Simulation summary

Within r2SCAN, hexagonal InSbO<sub>2</sub> [P6<sub>3</sub>/mmc] is found to have a mean atomic volume of 16.0 Å^3/atom.

Within PET-OMat-S (machine-learned potential), MgRhPtAl [F-43m] is found to have a K<sub>0</sub> of 155 GPa.

rhombohedral lanthanum scandium oxide (LaScO<sub>3</sub>) [R3c] was studied in r2SCAN, where its mean atomic volume equals 13.4 Å^3/atom. Experimentally, LaScO3 (Pnma) has a volume of 13.31 Å³/atom (diffraction).

rhombohedral V<sub>3</sub>IrGeSi<sub>3</sub> [R3] was studied in PET-OMat-S (machine-learned potential), where its E<sub>form</sub> equals -0.44 eV/atom.

Within HSE06@PBE, tetragonal lithium beryllium arsenide (LiBeAs) [P4/nmm] (under biaxial strain of +1.5% in the (100) plane) is found to have a calculated bandgap energy of 1.56 eV.

hexagonal Sr<sub>2</sub>Zn<sub>2</sub>GeSn [P-6m2] was studied in HSE06, where its C<sub>33</sub> equals 55.35 GPa, its C<sub>44</sub> equals 31.18 GPa, its isotropic Poisson ratio (VRH) equals 0.188, its polycrystalline longitudinal sound velocity equals 4.175 km/s, its speed of sound (shear waves, polycrystal) equals 2.587 km/s and its Debye temperature from elastic constants equals 284.1 K.

trigonal PbSiCSn [P3m1] was studied in SCAN+rVV10, where its calculated bandgap energy equals 0.00 eV.

Within PET-OMat-S (machine-learned potential), hexagonal Y-Pd-Al compound YPd<sub>2</sub>Al<sub>3</sub> [P6/mmm] (under biaxial strain of +3% in the (10-10) plane) (remark: without LO-TO splitting) is found to have a maximum zone-center phonon frequency (no LO-TO splitting) of 429 1/cm.

tetragonal Ca-Mg-Au-Sn compound CaMgAu<sub>2</sub>Sn [I-4m2] (with the lattice vectors of SrMgAu<sub>2</sub>Sn) was studied in HSE06, where its minimum optical phonon frequency ω<sub>min</sub> at the Γ point (imaginary modes negative) equals 45.09 1/cm.

Sr2Sc2O5 [C2/m] was studied in revM06, where its calculated bandgap energy equals 6.81 eV.

rhombohedral MgGeO<sub>3</sub> [R32] (with the lattice vectors of MgSiO<sub>3</sub>) was studied in LDA, where its calculated E<sub>g</sub>^dir equals 4.390 eV. In experiments on unstrained MgGeO3 (Pbca), the optical gap is 5.68 eV (polycrystal, 295 K, diffuse reflectance).

trigonal calcium lithium arsenide (CaLi<sub>2</sub>As<sub>2</sub>) [P-3m1] (with the lattice vectors of CaCu<sub>2</sub>As<sub>2</sub>) was studied in HSE06, where its near-Fermi-level density of states (DOS, window half-width ≈ 0.2 eV) equals 0.571 states/eV per atom.